Simulation summary

[r²SCAN+D3(BJ)-ATM] MgSiO3 post-perovskite (Cmcm), In substituting for Si, 1 in 12: computed largest gap near EF = 5.466 eV, computed HOMO-LUMO energy gap ΔEHL = 0.000 eV [measured: undoped MgSiO3 (enstatite, Pbca): band gap 8.8 eV (300 K, normal-incidence specular reflectance)]
[r²SCAN+rVV10] orthorhombic Rb₂LiAsO₄ (Cmc2₁, orthorhombic): computed largest gap near EF = 4.601 eV, computed HOMO-LUMO energy gap ΔEHL = 4.601 eV
[r²SCAN] tetragonal ordered Mg₀.₅Zn₀.₅SiP₂ (I4̄, tetragonal): computed largest gap near EF = 1.600 eV, computed HOMO-LUMO energy gap ΔEHL = 1.600 eV
[AM05] orthorhombic bismuth phosphate (Cmcm, orthorhombic), selenium-for-oxygen substitution (site 2 of 2), 12.5% Se substitution: computed largest gap near EF = 2.600 eV, computed HOMO-LUMO energy gap ΔEHL = 2.600 eV [measured: undoped BiPO4 (phase not stated): band gap 4.2 eV (approximate value)]
[r²SCAN+D3(BJ)-ATM] Ba2AuP (R3m), As substituting for P, 1 in 7: computed largest gap near EF = 0.925 eV, computed HOMO-LUMO energy gap ΔEHL = 0.925 eV
[HISS+SOC] stannite-type Cu₂HgSiTe₄, carbon-for-silicon substitution, 1 in every 4 substituted: computed largest gap near EF = 0.540 eV, computed HOMO-LUMO energy gap ΔEHL = 0.540 eV
[HSE] m-lanthanum niobate, sulfur-for-oxygen substitution (site 2 of 2), 1 in every 16 substituted: computed largest gap near EF = 4.002 eV, computed HOMO-LUMO energy gap ΔEHL = 4.002 eV [measured: LaNbO4 (C2/c): optical gap 4.35 eV (from a fit that allows for excitons, at an unstated temperature, by diffuse reflectance, on a powder)]
[HSE] monoclinic In₂Ga₃AlAs₆ (P2, monoclinic): computed largest gap near EF = 1.120 eV, computed HOMO-LUMO energy gap ΔEHL = 1.120 eV
[r²SCAN+D3(BJ)] orthorhombic BeZnTe₂ (Pmn2₁, orthorhombic), iodine-for-tellurium substitution (next to 3 Be and 1 Zn), 1 in every 16 substituted: computed largest gap near EF = 2.082 eV, computed HOMO-LUMO energy gap ΔEHL = 0.000 eV
[HSE] Na2Mn3Cl8 (R-3m), O substituting for Cl (3-fold site), 1 in 16: computed largest gap near EF = 3.300 eV, computed HOMO-LUMO energy gap ΔEHL = 0.000 eV, total magnetization of the cell = 29 Bohr magnetons, largest atomic spin magnetic moment = 4.557 Bohr magnetons
[optB86b-vdW] rhombohedral ordered W₀.₅Mo₀.₅S₁.₅Te₀.₅ (R3m, rhombohedral), neutral tellurium-site vacancy, 54-atom host supercell: computed largest gap near EF = 0.400 eV, computed HOMO-LUMO energy gap ΔEHL = 0.400 eV
[DD-RSH-CAM] delafossite YCuO₂ (R3̄m, rhombohedral), lithium-for-copper substitution, 1 in every 13 substituted: computed largest gap near EF = 5.117 eV, computed HOMO-LUMO energy gap ΔEHL = 5.117 eV [measured: undoped YCuO2 (phase not stated): optical gap 3.5 eV]